Simulation summary

tetragonal InTi2 (I4/mmm, tetragonal), substitutional Pb impurity at the In site (Pb(In)), 1 in 9 | HSE06 | substitution energy 0.31 eV
rhombohedral In2Te3 (R-3c, rhombohedral), (10-11) surface plane, 12.2 Å film | PBEsol | surface energy 0.11 J/m2
Zn6Te5Se (I222) | SevenNet-l3i5 (machine-learned potential) | transverse speed of sound in a polycrystal 1.869 km/s | elastic Debye temperature 211.1 K
orthorhombic Ga2Pd3Mg3 (Cmcm, orthorhombic) | PBEsol (remark: without LO-TO splitting) | top optical phonon 321 cm-1
TiGeO4 (P2/c), Sb substituting for Ti, 1 in 4 | SCAN+rVV10 (remark: doubtful) | net spin moment of the cell 0.522 μB | largest spin moment on one atom 0.173 μB
monoclinic Mo2Nb2S3Se5 (Cm, monoclinic), substitutional P impurity at the Se site (P(Se)) (site 1 of 5), 1 in 15 | rVV10 | substitution energy 1.19 eV
hexagonal Cu2Hf (P6/mmm, hexagonal), (10-11) surface plane, 11.2 Å film | HSEsol | density of states within about 0.2 eV of the Fermi level 0.521 states/eV per atom
triclinic PtTeSe4 (P-1, triclinic) | HSEsol | calculated band gap 0.00 eV
BiIrTh, (110)-oriented film, about 7 Å thick, with Y for the outermost Th | PBEsol | calculated band gap 0.00 eV
orthorhombic PtScGe (Pnma, orthorhombic), substitutional Au impurity at the Pt site (Au(Pt)), 1 in 8 | PET-OMat-S (machine-learned potential) | substitution energy 1.07 eV
Rh2Ga2Ge (P-3m1), neutral Ge vacancy, 30-atom cell, from the pure elements | HSE06 (remark: doubtful: it includes the strain energy of another functional's geometry) | defect formation energy 2.21 eV
orthorhombic SnZrTe4 (Imma, orthorhombic) | MACE-MPA-0 (machine-learned potential) | bulk modulus 16 GPa
Rb2ZnP2Se6 (P-1), Sb substituting for Se (site 5 of 6), 1 in 24 | HISS (remark: doubtful) | calculated widest gap near the Fermi level 1.662 eV
TbSeO3Cl (Pnma) | PBEsol | volume 18.4 Å³/atom
tetragonal Al3Co4Fe (P4/mmm, tetragonal), neutral Fe-on-Al antisite (Fe(Al)) (site 1 of 2), 32-atom cell | r2SCAN | density of states within about 0.4 eV of the Fermi level 0.356 states/eV per atom | spin polarisation near the Fermi level 21.56 % | net spin moment of the cell 26.9 μB | largest spin moment on one atom 3.038 μB
monoclinic Al2Ga3PAs4 (Cm, monoclinic) | PET-MAD-S 1.6 (machine-learned potential) (remark: without LO-TO splitting) | top optical phonon 413 cm-1
orthorhombic Ga5Co6Hf (Cmmm, orthorhombic) | PBEsol (remark: without LO-TO splitting) | top optical phonon 271 cm-1
monoclinic In3Au4Pd2 (C2/c, monoclinic), (001) surface plane, 7.6 Å film | r2SCAN | density of states within about 0.2 eV of the Fermi level 0.346 states/eV per atom
rhombohedral Mo2Ta3 (R-3m, rhombohedral), neutral Ta vacancy (V(Ta)) (next to 6 Mo and 8 Ta), 35-atom cell | r2SCAN+D3(BJ) | density of states within about 0.4 eV of the Fermi level 0.803 states/eV per atom
NaAuI<sub>4</sub>O<sub>12</sub> (P1), titanium atom occupying an iodine lattice site (site 2 of 4), 1 in 8 | vdW-DF2 (remark: doubtful) | calculated widest gap near the Fermi level 1.065 eV; vs experiment: undoped NaAuI4O12 (P1): band gap = 2.6 eV
hexagonal La2Se2HF (P-6m2, hexagonal), neutral La vacancy (V(La)) (next to 3 F), 24-atom cell | TASK (remark: doubtful: the moment doesn't fit the electron count, so bands are partly filled on this k-mesh) | net spin moment of the cell 0.550 μB | largest spin moment on one atom 0.049 μB
tetragonal Al5Ni2CoRu2 (P4/mmm, tetragonal), (110) surface plane, 8.3 Å film | PBEsol | net moment 0.00 μB/atom
Y2Ni2Cu3 (C2/m) | PBEsol (remark: without LO-TO splitting) | top optical phonon 231 cm-1
Pt3Al (Pm-3m), Ti substituting for Pt, 4.17% Ti | r2SCAN | density of states within about 0.4 eV of the Fermi level 0.442 states/eV per atom
MgCdCu3Ga (P63mc) | r2SCAN+D4 (remark: doubtful: it includes the strain energy of another functional's geometry) | energy of mixing from Mg2Cu3Ga and Cd2Cu3Ga in the P63/mmc structure -17.14 meV/atom
tetragonal MoCr5Ge2 (P-4m2, tetragonal) | OFR2 | density of states within about 0.4 eV of the Fermi level 0.751 states/eV per atom
FeCo4 (P-3m1) | PBEsol | volume 10.5 Å³/atom
monoclinic Al4InP2As3 (Cm, monoclinic), neutral Al vacancy (V(Al)) (site 2 of 4), 30-atom cell | r2SCAN | mean outward shift of the defect site's first shell of neighbours -0.105 Å | largest shift of a host atom 0.233 Å
tetragonal Al2CuAsSe2 (I-4m2, tetragonal), substitutional Sb impurity at the Se site (Sb(Se)), 1 in 10 | r2SCAN | net spin moment of the cell 1 μB | largest spin moment on one atom 0.167 μB
chalcopyrite GaAgTe2 | LDA (remark: doubtful: it includes the strain energy of another functional's geometry) | energy of formation -0.19 eV/atom; vs experiment: formation enthalpy = -140.2 kJ/mol
W4ReMo3Sn4 (Amm2) | r2SCAN+rVV10 | calculated band gap 0.00 eV
monoclinic Sn2ZrS2Se4 (Cm, monoclinic) | r2SCAN+D3(BJ) | energy of formation -0.84 eV/atom